Calculated properties

With DFT-PBEsol, we obtain for FePtPd2Ni4 [Pmm2] (+1% biaxial strain in the (010) plane, other dimensions held) a magnetic moment of 0.8 μB per atom.

Calculations on FeAg [No. 166] (+1.6% biaxial strain in the (10-10) plane, other dimensions held) with DFT (LDA) yield a magnetic moment of 1.4 μB per atom.

With DFT (LDA), we obtain for Mn2As [No. 129] (-1.2% uniaxial strain along [110]) a magnetic moment of 1.7 μB per atom.

Calculations on CrVSe2Te2 [No. 187] (-1.5% biaxial strain in the (0001) plane) with rev-vdW-DF2 yield a magnetic moment of 0.2 μB per atom.

With DFT-PBE, we obtain for Mo12NiAl3 [Pmmm] a magnetic moment of 0.0 μB per atom.

Calculations on SrFe3Ge4O12 [No. 5] with DFT-r2SCAN yield a magnetic moment of 0.2 μB per atom.

Calculations on Fe3NiN [Pm-3m] (-0.75% uniaxial strain along [110]) with DFT-PBEsol yield a magnetic moment of 1.5 μB per atom. In experiments on unstrained Fe3NiN (Pm-3m), the saturation moment per atom is 1.43 μB (powder).

With DFT-PBE, we obtain for FeNiB2 [No. 119] (-1.2% biaxial strain in the (001) plane) a magnetic moment of 0.3 μB per atom.

Calculations on CaCo6Sb3As [No. 187] with DFT-PBE yield a magnetic moment of 0.0 μB per atom.

Calculations on Co6Zn2BN [No. 123] with AM05 yield a magnetic moment of 0.3 μB per atom.

Calculations on Fe2PtNi5 [No. 123] (+0.5% uniaxial strain along [001]) with DFT-PBEsol yield a magnetic moment of 1.2 μB per atom.

With revPBE, we obtain for wüstite (FeO) a magnetic moment of 2.0 μB per atom.